Calculated properties

When Sc16O21 [P-1] is calculated with r2SCAN, the computed band gap is 0.51 eV.
When BiThTe [P4/nmm] is calculated with r2SCAN, the computed band gap is 0.00 eV.
We ran HSE06 on strontium pyrotantalate (Sr₂Ta₂O₇) [Cmc2₁] and found that its computed band gap is 4.49 eV. Experiment gives Sr2Ta2O7 (Cmcm) a band gap of 4.6 eV.
When RbBi₂F₇ [Cmm2] is calculated with PBE0, the computed band gap is 6.22 eV.
When cubic K2PtBr6 [Fm-3m] is calculated with HSE06, the computed band gap is 2.10 eV.
We ran DD-r²SCANH with spin-orbit coupling on ordered Hg₀.₅Zn₀.₅Cl₂ [P-42c] and found that its computed band gap is 5.21 eV.
We ran r2SCAN on potassium aluminium molybdate (KAlMo₂O₈) [P-4] and found that its computed band gap is 4.74 eV.
When PdZr₂S₄ [Pm] is calculated with HSE06, the computed band gap is 0.85 eV.
We ran r2SCAN on ZnAl₃HfN₅ [P3m1] and found that its computed band gap is 2.34 eV.
We ran r²SCAN+rVV10 on Li₃AgNb₄O₁₂ [R3] and found that its computed band gap is 2.92 eV.
We ran r²SCAN+rVV10 on RbTlSe [P2₁/m] and found that its computed band gap is 1.58 eV.
When BiIn2Se3I [R3m] is calculated with r²SCAN+rVV10, the computed band gap is 1.10 eV.
We ran r²SCAN+D4 on Hg₃SiO₂F₆ [P-3m1] and found that its computed band gap is 2.05 eV.
When Cu2ZrSeS2 [Pmma] is calculated with r2SCAN, the computed band gap is 0.24 eV.
We ran r²SCAN+rVV10 on KNaNb2O6 [R3] and found that its computed band gap is 2.82 eV.
When Sr₂H₂ICl [P4mm] is calculated with HSE06, the computed band gap is 4.73 eV.
When NaPb2NdS4 [P4/mmm] is calculated with HSE06 (remark: 4f levels left out), the computed band gap is 0.86 eV.
We ran rev-vdW-DF2 on CaGa₂As₂ [R-3m] and found that its computed band gap is 0.00 eV.
When LuZnAlC₂ [P3m1] is calculated with r²SCAN+rVV10, the computed band gap is 0.57 eV.
We ran HSE06 on TlPb(CO₃)F [P-6m2] and found that its computed band gap is 3.73 eV.
When SrAu₂(SO₄)₄ [C2/c] is calculated with r²SCAN+rVV10, the computed band gap is 2.24 eV.
We ran HSE06 on KLiO [Cmce] and found that its computed band gap is 4.13 eV.
We ran DD-r²SCANH with spin-orbit coupling on monoclinic zirconium(IV) oxide [P2₁/c] and found that its computed band gap is 5.96 eV. When ZrO2 (P21/c) is measured, the band gap is 5.5 eV.
We ran r²SCAN+rVV10 on thallous molybdate (Tl₂MoO₄) [P-1] and found that its computed band gap is 3.47 eV.
We ran HSE06 on CdBeTe₂ [I-42d] and found that its computed band gap is 2.71 eV.
We ran HSE06 on MgAl₂HfN₄ [R-3m] and found that its computed band gap is 2.90 eV.
We ran r2SCAN on Rb₂Sr₂W₃O₁₂ [C2] and found that its computed band gap is 4.91 eV.
When Cs2PdSe2 [Cmc21] is calculated with HSE06, the computed band gap is 1.92 eV.
When Pb₃SnSe₃I₂ [R3m] is calculated with r²SCAN+rVV10, the computed band gap is 0.88 eV.
We ran HSE06 on NaNbBr₂Cl₆ [P-1] and found that its computed band gap is 2.47 eV.
When RhPS [P2₁3] is calculated with HSE06, the computed band gap is 2.27 eV.
When RbSbBrF₃ [P-1] is calculated with r2SCAN, the computed band gap is 4.19 eV.